r²SCAN0 run on double perovskite barium magnesium tungstate (remark: without LO-TO splitting) finished: top optical phonon = 850 cm⁻¹ [experiment: highest zone-centre phonon = 807 cm⁻¹ (300 K, Raman spectroscopy)]
BEEF-vdW run on α-manganese arsenide [#194] finished: volume = 17 Å³ per atom [experiment: MnAs (Pnma): volume = 16.73 Å³/atom (diffraction)]
B3LYP run on Na2Zn3(SeO3)4 [#15] finished: volume = 15 Å³ per atom [experiment: volume = 14.16 Å³/atom (293 K, diffraction)]
HSEsol run on manganese bismuth telluride [#166] finished: spin moment of Mn = 4.56 μB [experiment: ordered moment = 4.04 μB (for Mn, 10 K, neutron powder diffraction)]
HSEsol run on BaDy2CuO5 [Pnma] finished: volume = 13 Å³ per atom [experiment: volume = 13.81 Å³/atom (diffraction)]
r²SCAN+rVV10 run on orthorhombic samarium chromite finished: volume = 11 Å³ per atom [experiment: SmCrO3 (Pm-3m): volume = 11.50 Å³/atom (diffraction)]
OFR2 run on V2CAs [#194] finished: energy of formation = -0.6 eV per atom
BEEF-vdW run on molybdenum sesquisulfide [#11] finished: energy of formation = -0.7 eV per atom [experiment: formation enthalpy = -387 kJ/mol, or -0.802 eV/atom (298 K)]
PBE0 run on millerite (NiS) [R3m] finished: volume = 15 Å³ per atom [experiment: volume = 13.96 Å³/atom (diffraction)]
RPBE run on lutetium monosilicide [#63] finished: lattice constant a = 4.188 Å, lattice constant b = 10.363 Å, lattice constant c = 3.787 Å [experiment: a = 4.15, c = 3.75 Å (on the paper's own axes)]
r²SCAN+U, at 300 K with vibrations run on perovskite potassium nickel trifluoride finished: volume = 13 Å³ per atom
DFT (r2SCAN) run on CeRu2Si2 [#139] finished: net moment = 0.2 μB per atom
r²SCAN+rVV10 run on CaC2-type gadolinium dicarbide finished: lattice constant a = 3.707 Å, lattice constant c = 6.250 Å [experiment: a = 3.718, c = 6.275 Å (diffraction)]
DFT (r2SCAN) run on hcp Zn [P63/mmc] finished: volume = 14 Å³ per atom [experiment: volume = 15.21 Å³/atom (diffraction)]
vdW-DF3-opt2 run on Tl2Cd2(SO4)3 [P213] finished: lattice constant a = 10.343 Å [experiment: a = 10.374 Å (diffraction)]
LAK run on rock salt europium telluride finished: net moment = 3.5 μB per atom
revPBE+D3 run on cadmium indium sulfide [#227] finished: volume = 23 Å³ per atom [experiment: volume = 22.48 Å³/atom (diffraction)]
rVV10 run on beta-silver iodide [#186] finished: bulk modulus = 30 GPa [experiment: bulk modulus = 24 GPa (β)]
SCAN run on monoclinic WO2 [P21/c] finished: volume = 11 Å³ per atom [experiment: volume = 11.09 Å³/atom (diffraction)]
r²SCANh run on wurtzite ZnO [P63mc] finished: elastic constant C33 = 226 GPa, elastic constant C44 = 40.3 GPa, elastic constant C66 = 42.5 GPa [experiment: C33 = 218 GPa (zincite, single crystal, 298 K), C44 = 42.47 GPa (hexagonal, single crystal, 298 K), C66 = 44.3 GPa (hexagonal, class 6mm)]
r²SCAN+rVV10 run on GdScS3 [#62] (remark: in its own antiferromagnetic order) finished: net moment = 0.0 μB per atom
G0W0@HSE06 run on SmBiW2O9 [#62], geometry: r2SCAN (remark: 4f levels left out) finished: calculated least direct gap = 5.17 eV
revTPSS run on AgAuTe4 [#13] finished: elastic constant C33 = 87.4 GPa, elastic constant C44 = 15.8 GPa, elastic constant C66 = 32.0 GPa
RPBE run on Li2CdGeS4 [Pmn21] finished: energy of formation = -0.8 eV per atom
revTPSS run on spinel sodium molybdate finished: lattice constant a = 9.149 Å [experiment: a = 9.108 Å (298 K)]
revPBE+D3 run on silver orthoperiodate [#167] finished: lattice constant a = 5.886 Å, lattice constant c = 32.890 Å [experiment: a = 5.937, c = 32.147 Å (diffraction)]
vdW-DF3-opt2 run on LiH [Fm-3m] finished: energy of formation = -0.5 eV per atom [experiment: formation enthalpy = -90 kJ/mol (rock salt, 298 K)]
BEEF-vdW run on malayaite (CaSnSiO5) finished: bulk modulus = 108 GPa
DFT-PBE run on ilmenite cobalt titanate (remark: in its own antiferromagnetic order) finished: net moment = 0.0 μB per atom
BEEF-vdW run on spinel-type potassium tetracyanomercurate finished: isotropic shear modulus = 2.45 GPa, isotropic Young's modulus = 7.00 GPa, isotropic Poisson's ratio = 0.429, elastic constant C11 = 20.6 GPa, elastic constant C12 = 14.2 GPa, elastic constant C13 = 14.2 GPa
RPBE run on RbAuI3 [#12] (remark: it relaxed far from the starting structure) finished: energy of formation = -0.7 eV per atom
DFT (r2SCAN) run on Ba4Ge3S9Cl2 [#173] finished: calculated band gap = 3.1 eV [experiment: band gap = 2.91 eV (hexagonal)]